| Crystal | Space group | System | Theory | Result | observed |
|---|---|---|---|---|---|
| Pd5PbAs | P4/mmm | - | r2SCAN meta-GGA | bulk modulus B$_0$ 146 GPa | - |
| cubic Al(311) slab | No. 225 | - | r2SCAN meta-GGA | surface energy per unit area 1.12 J m⁻² | Al (fcc, Fm-3m): mean surface energy = 1.169 J/m² (polycrystal, ultrasonic measurement) |
| CoGa4Al | I4/mcm | (110) surface, no spin | r2SCAN meta-GGA | surface energy per unit area 0.96 J m⁻² | - |
| zinc-blende GaN | No. 216 | - | r2SCAN meta-GGA | shear modulus 113 GPa; Young's modulus of elasticity 284 GPa | GaN (F-43m): Young's modulus = 293 GPa (film, Berkovich nanoindentation); GaN (P63mc): shear modulus = 120 GPa (isotropic average) |
| orthorhombic HfCs$_2$S$_3$ | No. 63 | - | HSE06 hybrid DFT | calculated electronic band gap 2.98 eV | - |
| orthorhombic AlMnHf | No. 38 | - | r2SCAN meta-GGA | formation enthalpy -0.39 eV/atom | - |
| orthorhombic NiYP$_2$ | No. 62 | spin-paired calculation | r2SCAN meta-GGA | formation enthalpy -1.08 eV/atom | - |
| hexagonal Au$_5$Ba(21-31) slab | No. 191 | - | r2SCAN meta-GGA | surface energy per unit area 0.76 J m⁻² | - |
| monazite-type CaSeO$_4$ | No. 14 | - | diffusion Monte Carlo on cohesion (with LDA's fixed nodes) | DMC cohesive energy 4.36 eV/atom | - |
| Rb2SnO2 | P212121 | - | r2SCAN meta-GGA | O$_2$ release energy 6.52 eV per molecule; weight fraction released as O$_2$ in the first step 3.7 % | - |
| Ruddlesden-Popper Mn$_2$Sr$_3$O$_7$ | - | - | r2SCAN meta-GGA | bulk modulus B$_0$ 154 GPa | - |
| KNi2S2 | I4/mmm | (105) surface | r2SCAN meta-GGA | surface energy per unit area 0.42 J m⁻² | - |
| MgF2 | Pbcn | - | r2SCAN meta-GGA | formation enthalpy -3.83 eV/atom | MgF2 (P42/mnm): formation enthalpy = -1124 kJ/mol, or -3.883 eV/atom (quoted CODATA key value) |
| KAlTe2 | I4/mcm | - | r2SCAN meta-GGA | bulk modulus B$_0$ 21 GPa | - |
| TmNiSn | Pnma | (210) surface, no spin | r2SCAN meta-GGA | surface energy per unit area 1.34 J m⁻² | - |
| orthorhombic AuRbTe | No. 51 | - | r2SCAN+rVV10 | shear modulus 9 GPa; Young's modulus of elasticity 24 GPa | - |